{"compound": "PSTi", "space_group": "P4/nmm", "method": "SCAN", "remark": "doubtful: it includes the strain energy of another functional's geometry", "formation energy [eV/atom]": -1.11}
{"compound": "V6Mo3Mn2Cr", "space_group": "Cmmm", "method": "GGA-PBEsol", "formation energy [eV/atom]": -0.15}
{"compound": "Sr2BiCl2", "space_group": "I4/mmm", "method": "r²SCAN", "formation energy [eV/atom]": -1.94}
{"compound": "Ba2O7Sb2", "space_group": "Imma", "method": "TM", "remark": "doubtful: it includes the strain energy of another functional's geometry", "formation energy [eV/atom]": -2.23}
{"compound": "Heusler Pd2ScSn", "space_group": "Fm-3m", "method": "GGA-PBEsol", "formation energy [eV/atom]": -0.91}
{"compound": "Nb5Ta2", "space_group": "R-3m", "method": "RPA@r2SCAN", "formation energy [eV/atom]": 0.00}
{"compound": "B8Lu3Sc", "space_group": "P6/mmm", "method": "GGA-PBEsol", "formation energy [eV/atom]": -0.78}
{"compound": "C2Cr2Nb", "space_group": "R-3m", "method": "RPA@r2SCAN", "formation energy [eV/atom]": -0.23}
{"compound": "Cd2Se3Zn", "space_group": "Cc", "method": "MACE-MPA-0 (machine-learned potential)", "formation energy [eV/atom]": -0.66}
{"compound": "In2S2Te", "space_group": "I41md", "method": "r2SCAN+D3(BJ)", "formation energy [eV/atom]": -0.68}
{"compound": "Ir2MnTa", "space_group": "I-4m2", "method": "GGA-PBEsol", "remark": "not the ground state", "formation energy [eV/atom]": -0.40}
{"compound": "AuPtTi", "space_group": "P4/nmm", "method": "AM05", "formation energy [eV/atom]": -0.73}
{"compound": "MgMoSe4", "space_group": "P2/c", "method": "SCAN", "remark": "doubtful: it includes the strain energy of another functional's geometry", "formation energy [eV/atom]": -0.50}
{"compound": "Ag2CsF3", "space_group": "Immm", "method": "GGA-PBEsol", "formation energy [eV/atom]": -1.46}
{"compound": "Al6YZr", "space_group": "P-6m2", "method": "r2SCAN+SOC", "formation energy [eV/atom]": -0.45}
{"compound": "AlF6LiRb2", "space_group": "Fm-3m", "method": "r²SCAN", "formation energy [eV/atom]": -3.48}
{"compound": "S3Sn2", "space_group": "C2/m", "method": "DFT-LDA", "formation energy [eV/atom]": -0.55, "measured": "S3Sn2 (Pnma): formation enthalpy -254 kJ/mol (at 298 K, by Knudsen effusion)"}
{"compound": "SrNiCuGa", "space_group": "R3m", "method": "HSE", "remark": "doubtful: it includes the strain energy of another functional's geometry", "formation energy [eV/atom]": -0.30}
{"compound": "GeIr2Ni2Si", "space_group": "P4mm", "method": "r²SCAN", "formation energy [eV/atom]": -0.31}
{"compound": "Bi2ClInTe4", "space_group": "C2/m", "method": "MS-PBEl", "remark": "doubtful: it includes the strain energy of another functional's geometry", "formation energy [eV/atom]": -0.29}
{"compound": "Ge3PbSi2", "space_group": "Imm2", "method": "r²SCAN", "formation energy [eV/atom]": 0.13}
{"compound": "YSbO2S", "space_group": "P3m1", "method": "r²SCAN", "formation energy [eV/atom]": -2.20}
{"compound": "Co2FeGa3In", "space_group": "C2/m", "method": "GGA-PBEsol", "remark": "doubtful", "formation energy [eV/atom]": -0.12}
{"compound": "C4Ge2HfSi5", "space_group": "P3m1", "method": "HSE", "formation energy [eV/atom]": 0.18}
{"compound": "Cu2In", "space_group": "C2/c", "method": "WC", "formation energy [eV/atom]": 0.08, "measured": "Cu2In (η, P63/mmc): formation enthalpy -24 kJ/mol, or -0.0829 eV/atom"}
{"compound": "Cl3PZn3", "space_group": "Pm", "method": "GGA-PBEsol", "formation energy [eV/atom]": -0.82}
{"compound": "Sc8Zr2MgZn", "space_group": "I4/mmm", "method": "r²SCAN", "formation energy [eV/atom]": -0.04}
{"compound": "Al3GaP2Sb2", "space_group": "Pm", "method": "HSE", "formation energy [eV/atom]": -0.42}
{"compound": "MoP2Ti", "space_group": "P-3m1", "method": "r²SCAN", "formation energy [eV/atom]": -0.93}
{"compound": "AgCuMgSiTe4", "space_group": "I-4", "method": "PET-OMat-S (machine-learned potential)", "formation energy [eV/atom]": -0.28}
{"compound": "Ba2GaNbO6", "space_group": "Fm-3m", "method": "DFT-LDA", "remark": "doubtful: it includes the strain energy of another functional's geometry", "formation energy [eV/atom]": -3.06}
{"compound": "Ru3Ti4W", "space_group": "I4/mmm", "method": "r2SCAN-L", "formation energy [eV/atom]": -0.54}